Computed values

Formula  Space group  System  Theory  Remark  Result  experiment
In2PBi  P3m1  -  PBEsol+D3  doubtful: it includes the strain energy of another functional's geometry  formation energy per atom 0.01 eV per atom  -
CdZnTe2  I-42d  -  HSE06  doubtful: it includes the strain energy of another functional's geometry  ΔE (vs. R3m phase) -14.18 meV per atom  -
LaYCuZn  No. 99  -  N12  -  bulk modulus B$_0$ 59 GPa  -
NiSi$_2$  No. 225  under uniaxial strain of +3% in the [110] direction  optB88-vdW  -  frequency of the lowest Γ-point optical mode (negative values denote imaginary frequencies) 264.4 cm^-1  -
ZnSnF$_6$  No. 225  -  PET-MAD-S 1.6 (machine-learned potential)  -  polycrystalline longitudinal sound velocity 5.824 km/s; shear sound speed (polycrystalline) 2.905 km/s; θ$_D$ from elastic constants 387.1 K  -
MgCu$_6$In  No. 187  -  PET-OMAD-S (machine-learned potential)  -  formation energy per atom -0.03 eV per atom  -
GaAl$_2$N$_3$  No. 156  -1% (0001) biaxial strain  PBEsol  -  frequency of the lowest Γ-point optical mode (negative values denote imaginary frequencies) 143.6 cm^-1; isotropic average of the lattice thermal conductivity tensor at 300 K 140.9 W m⁻¹ K⁻¹; κ$_{ph}$(300 K) perpendicular to the c axis 170.1 W m⁻¹ K⁻¹; c-axis component of the lattice thermal conductivity tensor at 300 K 82.48 W m⁻¹ K⁻¹; average κ$_L$ at 300 K (isotopically pure) 148.9 W m⁻¹ K⁻¹  -
InGaS$_3$  No. 36  +1.5% biaxial strain in (010), no Poisson relaxation  LDA  -  theoretical band-gap energy 1.34 eV  unstrained InGaS3 (P61): band gap 2.73 eV (imaging spectroscopic ellipsometry)
CaAs$_2$O$_6$  No. 162  -  QSGW  -  theoretical direct band gap 7.911 eV  -
Ta4Rh4Ga2BiSb  I-4  -  PBEsol  -  frequency of the lowest Γ-point optical mode (negative values denote imaginary frequencies) 94.58 cm^-1  -
LiAuSi2  P-6m2  -  SOGGA  without LO-TO splitting  top zone-centre optical mode 668 cm^-1  -
TiRuFeGe  No. 216  +3% strain along [001], no Poisson relaxation  PBEsol  -  frequency of the lowest Γ-point optical mode (negative values denote imaginary frequencies) 204.6 cm^-1  -
CaO2  C2/c  -4.5% biaxial strain in the (001) plane  evGW@r2SCAN  -  theoretical band-gap energy 7.35 eV  -
AuCu2AsTe4  I-42m  -  PET-OMat-S (machine-learned potential)  -  atomic volume 28.5 Å3/atom  -
CaAl$_3$Ge  No. 8  -  PBEsol  -  calculated density 3.191 g/cm³; mean nearest-neighbour (NN) spacing 2.683 Å; unit-cell parameter a 6.027 Å; b 5.964 Å; lattice parameter c 6.236 Å; interaxial angle β in the conventional cell 116.0 degrees  -
Ba$_5$Sb$_2$OTe  No. 123  -  r2SCAN  without LO-TO splitting  top zone-centre optical mode 225 cm^-1  -
AlGaSnI6  R3  +1% uniaxial strain along [1-100], other dimensions held  HSE06+D3(BJ)  -  frequency of the lowest Γ-point optical mode (negative values denote imaginary frequencies) 25.00 cm^-1  -
Pt$_6$CdAg$_3$  No. 6  -  r2SCAN  -  smallest first-neighbour distance of cadmium 2.795 Å; d$_{max}$ from Cd to its first coordination shell 2.878 Å  -
Ca$_2$AlBiO$_6$  No. 87  -  r2SCAN  -  atomic volume 11.8 Å3/atom  -
Cs$_2$SnZn$_2$Te$_4$  No. 12  -  r2SCAN+SOC  -  harmonic mean of the directional hole effective masses 0.816 m_e  -
BaHN  No. 107  -  DD-RSH-CAM  -  theoretical band-gap energy 3.48 eV  -
B2 RuAl  Pm-3m  -1.5% uniaxial strain along [111]  r2SCAN  -  basal-plane ρλ 5.585 10⁻¹⁶ Ω m²; ρλ figure of merit for c-axis transport 5.462 10⁻¹⁶ Ω m²; total energy per atom referenced to zero strain 3.330 meV per atom; tension-positive uniaxial stress -5.531 GPa  -
AuAgCl$_6$  No. 148  -1.5% (0001) biaxial strain  CHGNet 0.3.0 (machine-learned potential)  -  frequency of the lowest Γ-point optical mode (negative values denote imaginary frequencies) -92.93 cm^-1  -
elpasolite Cs$_2$KCuF$_6$  -  -  PBEsol  without LO-TO splitting  top zone-centre optical mode 472 cm^-1  -